| Compound | Space group | System | measured | Theory | Remark | Result |
|---|---|---|---|---|---|---|
| MoWSTe3 | Cm, monoclinic | - | - | HSEsol | - | calculated widest DOS gap near the Fermi level EF 0.594 eV; calculated ε(lowest unoccupied) − ε(highest occupied) 0.594 eV |
| AlGa7Se5S3 | P3m1, trigonal | substitutional In on the Ga site (site 4 of 7), sublattice concentration 1/21 | - | r2SCAN+rVV10 | - | calculated widest DOS gap near the Fermi level EF 1.527 eV; calculated ε(lowest unoccupied) − ε(highest occupied) 1.527 eV |
| Zn3Cd2MgTe6 | Cm, monoclinic | - | - | LDA | - | calculated widest DOS gap near the Fermi level EF 0.877 eV; calculated ε(lowest unoccupied) − ε(highest occupied) 0.877 eV |
| Ba2In2O5 | Pmm2 | neutral In vacancy (4-fold site), 36-atom cell | Ba2In2O5 (Ima2): optical gap = 2.94 eV (at an unstated temperature, by diffuse reflectance spectroscopy, on a polycrystal) | HSE06 | doubtful: the moment doesn't fit the electron count, so bands are partly filled on this k-mesh | calculated widest DOS gap near the Fermi level EF 1.433 eV; calculated ε(lowest unoccupied) − ε(highest occupied) 0.000 eV; total magnetic moment per cell 2 μB; highest spin moment of any atom 0.812 μB |
| LuH2O2Cl | Pnma, orthorhombic | substitutional Br on the Cl site, sublattice concentration 1/8 | - | DD-RSH-CAM | - | calculated widest DOS gap near the Fermi level EF 7.813 eV; calculated ε(lowest unoccupied) − ε(highest occupied) 7.813 eV |
| TiZrAl4O10 | Amm2, orthorhombic | neutral vacancy on the O sublattice (next to 2 Al and 2 Ti), 48 atoms/cell | - | DSH | doubtful | calculated widest DOS gap near the Fermi level EF 3.715 eV |
| sillimanite (Al2SiO5) | - | - | band gap = 9.1 eV (single crystal, XPS valence edge plus core-level electron energy loss onset) | optB88-vdW | - | calculated widest DOS gap near the Fermi level EF 5.295 eV; calculated ε(lowest unoccupied) − ε(highest occupied) 5.295 eV |
| CoRb2Se2 | Ibam, orthorhombic | neutral vacancy on the Se sublattice, 30 atoms/cell | - | HSE06 | not the ground state | calculated widest DOS gap near the Fermi level EF 1.490 eV; calculated ε(lowest unoccupied) − ε(highest occupied) 1.490 eV; total magnetic moment per cell 16 μB; highest spin moment of any atom 2.586 μB |
| TiS2 (titanium disulfide) | I41/amd, tetragonal | substitutional Se on the S site, sublattice concentration 1/32 | undoped TiS2 (CdI2 type, P-3m1): band gap = 0.3 eV (single crystal) | HSE06 | doubtful: the cells may differ in a second way, such as a distortion that only some of them made, so their differences needn't come from the stated change | calculated widest DOS gap near the Fermi level EF 0.506 eV; calculated ε(lowest unoccupied) − ε(highest occupied) 0.506 eV |
| CuNa5O2S | P4/mmm, tetragonal | - | - | HSE06 | - | calculated widest DOS gap near the Fermi level EF 3.157 eV; calculated ε(lowest unoccupied) − ε(highest occupied) 3.157 eV |
| TaIrGe | F-43m | - | band gap = 1.64 eV (cubic half-Heusler (LiAlSi-type), ceramic, 300 K, UV-vis diffuse reflectance) | r2SCAN | - | calculated widest DOS gap near the Fermi level EF 1.173 eV; calculated ε(lowest unoccupied) − ε(highest occupied) 1.173 eV |
| MnK6Te4 | P63mc, hexagonal | - | - | SCAN0 | - | calculated widest DOS gap near the Fermi level EF 3.072 eV; calculated ε(lowest unoccupied) − ε(highest occupied) 3.072 eV; highest spin moment of any atom 4.531 μB |
| AgBSe2 | P1, triclinic | substitutional Br on the Se site (site 2 of 4), sublattice concentration 1/16 | - | HSE06 | - | calculated widest DOS gap near the Fermi level EF 1.077 eV; calculated ε(lowest unoccupied) − ε(highest occupied) 0.000 eV |
| ZrO2 (zirconia) | C2/m, monoclinic | neutral vacancy on the Zr sublattice (site 1 of 2), 36 atoms/cell | undoped ZrO2 (monoclinic, P21/c): band gap = 5.83 eV (direct) | HSE06 | - | calculated widest DOS gap near the Fermi level EF 2.503 eV; calculated ε(lowest unoccupied) − ε(highest occupied) 1.402 eV; total magnetic moment per cell 4 μB; highest spin moment of any atom 0.907 μB |
| NiBa3O4 | R-3c, rhombohedral | substitutional Sn on the Ni site, sublattice concentration 1/4 | - | r2SCAN | - | calculated widest DOS gap near the Fermi level EF 1.337 eV; calculated ε(lowest unoccupied) − ε(highest occupied) 1.337 eV |
| akimotoite (MgSiO3) | R-3 | W substituting for Si, 1 in 8 | undoped MgSiO3 (enstatite, Pbca): band gap = 8.8 eV (300 K, normal-incidence specular reflectance) | r2SCAN | - | calculated widest DOS gap near the Fermi level EF 3.294 eV |
| tetradymite-type Sb2SeTe2 | - | - | band gap = 0.34 eV (296 K, optical transmission) | HISS | - | calculated widest DOS gap near the Fermi level EF 0.546 eV; calculated ε(lowest unoccupied) − ε(highest occupied) 0.546 eV |
| ordered AgCl0.5Br0.5 | I-42d, tetragonal | substitutional I on the Cl site, sublattice concentration 1/8 | - | GFN1-xTB (tight binding) | - | calculated widest DOS gap near the Fermi level EF 2.613 eV; calculated ε(lowest unoccupied) − ε(highest occupied) 2.613 eV |
| delafossite CuLaO2 | R-3m, rhombohedral | substitutional Cd on the Cu site, Cd doping level: 12.5% | - | PBEsol | - | calculated widest DOS gap near the Fermi level EF 1.466 eV; calculated ε(lowest unoccupied) − ε(highest occupied) 0.092 eV |
| CdKSbCl6 | P312, trigonal | neutral native Sb interstitial, 27 atoms/cell | - | N12-SX | - | calculated widest DOS gap near the Fermi level EF 1.753 eV; calculated ε(lowest unoccupied) − ε(highest occupied) 1.753 eV; total magnetic moment per cell 1 μB; highest spin moment of any atom 0.513 μB |
| ScSbO4 | P21/c | neutral O vacancy (next to 2 Sb and 1 Sc), 24-atom cell | - | r2SCAN | - | calculated widest DOS gap near the Fermi level EF 1.783 eV; calculated ε(lowest unoccupied) − ε(highest occupied) 1.783 eV |
| MgGeAs2 | I-42d | Au substituting for Mg, 1 in 8 | - | HSE06 | - | calculated widest DOS gap near the Fermi level EF 0.985 eV; calculated ε(lowest unoccupied) − ε(highest occupied) 0.000 eV |
| Sn2Sb2STe4 | P-3m1 | Pb substituting for Sb, 1 in 8 | - | HSE06 | - | calculated widest DOS gap near the Fermi level EF 0.272 eV; calculated ε(lowest unoccupied) − ε(highest occupied) 0.000 eV |
| Ga3SeS2 | - | isolated sheet | - | HSE12s | - | calculated widest DOS gap near the Fermi level EF 3.178 eV; calculated ε(lowest unoccupied) − ε(highest occupied) 3.178 eV |